DFT results

1. PbSnO₃ (R-3): DFT-HSE06 calculated lowest direct bandgap 4.218 eV, median energy of optical transitions 7.527 eV [measured: PbSnO3 (Fd-3m): band gap 2.8 eV (powder, UV-vis diffuse reflectance)]
2. K₂NaP (P6₃/mmc): DFT-r2SCAN wavenumber of the lowest-lying optical phonon at the Brillouin zone centre (negative if imaginary) 68.61 cm⁻¹
3. BaMgCu (P4/nmm), -2% biaxial strain in the (001) plane: DFT (LDA) density of states within about 0.2 eV of the Fermi energy 0.703 states/eV per atom
4. Mn2Fe2PdPt5Ni6 (Fmm2): DFT-PBEsol density of states within about 0.4 eV of the Fermi energy 0.808 states/eV per atom, spin polarization near E_F -13.87 %, highest spin moment of any atom 3.507 μ_B
5. Al₅N₃PAs (R3m): rMS-RPBEl (remark: doubtful: it includes the strain energy of another functional's geometry) formation energy -0.62 eV per atom
6. K3BiAs6Se12 (P-3), +1% uniaxial strain along [1-100]: DFT-r2SCAN E_strain 0.269 meV/atom, stress along the uniaxial loading direction (positive for tension) 0.332 GPa, directionally averaged hole effective mass (harmonic mean) 1.345 m_e
7. D019 WCo₃: DFT-r2SCAN density of states within about 0.2 eV of the Fermi energy 0.587 states/eV per atom, spin polarization near E_F 19.03 %, highest spin moment of any atom 0.744 μ_B
8. KAlSe₂ (I-42d): vdW-DF3-opt1 calculated bandgap 2.54 eV
9. Y₆ScGaN₈ (P2/m), +3% biaxial strain in the (001) plane, other dimensions held: DFT-PBEsol (remark: doubtful: the gap is so narrow that the bands may be inverted) conduction-band effective mass 0.20 m_e
10. Cu2SnTe3 (Imm2), +1.5% biaxial strain in the (010) plane, other dimensions held: HISS (remark: doubtful) calculated lowest direct bandgap 0.554 eV
11. Mn₃Pd₄In (I4/mmm): BEEF-vdW (remark: not the ground state; doubtful: it relaxed to a cell whose proportions differ from the given one's by over 8%) average volume per atom 16.3 Å^3/atom
12. HfGe₂ (P6/mmm): DFT (LDA) density of states within about 0.2 eV of the Fermi energy 0.518 states/eV per atom, average v_F 6.991 10⁵ m/s
13. CoAl₂ (Fm-3m): PET-OMat-S (machine-learned potential) wavenumber of the lowest-lying optical phonon at the Brillouin zone centre (negative if imaginary) 279.6 cm⁻¹
14. In₄GaB₂N₇ (Imm2): DFT-r2SCAN conduction-band effective mass 0.14 m_e
15. Li2CrBr4 (C2/m), on the lattice of Li2CrCl4: DFT-PBEsol density of states within about 0.4 eV of the Fermi energy 0.235 states/eV per atom, highest spin moment of any atom 3.561 μ_B
16. C18H4Cl4As4S4 (P-1), at 0.5 GPa: r2SCAN+D3(BJ) wavenumber of the lowest-lying optical phonon at the Brillouin zone centre (negative if imaginary) 34.43 cm⁻¹
17. CdBH₅ (C2/c): DD-PBE0 calculated bandgap 4.30 eV
18. BaZnCdGa₂ (Imm2): DFT-HSE06 density of states within about 0.2 eV of the Fermi energy 0.361 states/eV per atom, isotropic shear modulus μ (Hill approximation) 31.22 GPa, Hill Young's modulus E_H 76.14 GPa, Voigt-Reuss-Hill Poisson ratio ν_VRH 0.219, v_L (polycrystal) 3.718 km s⁻¹, polycrystalline shear wave velocity 2.229 km s⁻¹
19. beta-Mn₂V₂O₇, -1.6% biaxial strain in the (001) plane: PET-OMat-S (machine-learned potential) wavenumber of the lowest-lying optical phonon at the Brillouin zone centre (negative if imaginary) 92.24 cm⁻¹
20. WMoNi₂ (P4/mmm): SevenNet-l3i5 (machine-learned potential) wavenumber of the lowest-lying optical phonon at the Brillouin zone centre (negative if imaginary) 89.97 cm⁻¹
21. Sn2ZrPbO6 (P4mm): HSE12 calculated bandgap 3.03 eV
22. Fe₂Al₃Sn (Fd-3m): DFT (LDA) (remark: doubtful: it includes the strain energy of another functional's geometry) formation energy -0.18 eV per atom
23. CdCoF₅ (Immm): DFT-r2SCAN formation energy -2.27 eV per atom
24. Ni₂Ag₂In₅Bi (P3m1), at 2 GPa: DFT-r2SCAN (remark: doubtful) density of states within about 0.2 eV of the Fermi energy 0.447 states/eV per atom
25. HfZn (P4/nmm): DFT-PBEsol formation energy -0.16 eV per atom
26. Ti₅Al₂C₃ MAX phase: AM05 (remark: doubtful) density of states within about 0.2 eV of the Fermi energy 0.315 states/eV per atom
27. SnH3Cl (Cmc21), at 1 GPa: HSE06+D3 calculated lowest direct bandgap 5.776 eV, directionally averaged hole effective mass (harmonic mean) 1.387 m_e
28. Nd₂MnReSn₂ (P-4m2), at 1.5 GPa: DFT-PBEsol unit-cell parameter a 4.396 angstrom, c lattice constant 7.094 angstrom, ρ 9.289 g/cm³, average nearest-neighbour interatomic distance 2.836 angstrom, shortest bond length from Mn to its first coordination sphere 2.707 angstrom, maximum distance from Mn to its first-shell neighbors 2.707 angstrom
29. HfTiZr₄Si₄ (P4/m), +2% biaxial strain in the (001) plane, other dimensions held: DFT-HSE06 calculated bandgap 0.00 eV
30. δ-WC, -0.75% biaxial strain in the (11-20) plane: r2SCAN+SOC calculated bandgap 0.00 eV [measured: unstrained WC (P-6m2): band gap 0 eV (a metal, no gap)]
31. ScTi₂As (Cmcm): DFT-HSE06 density of states within about 0.2 eV of the Fermi energy 0.336 states/eV per atom, spin polarization near E_F -25.45 %, highest spin moment of any atom 0.636 μ_B
32. Ga2AlN2As (P3m1), on the lattice of Ga2AlN2P: TM density of states within about 0.2 eV of the Fermi energy 0.168 states/eV per atom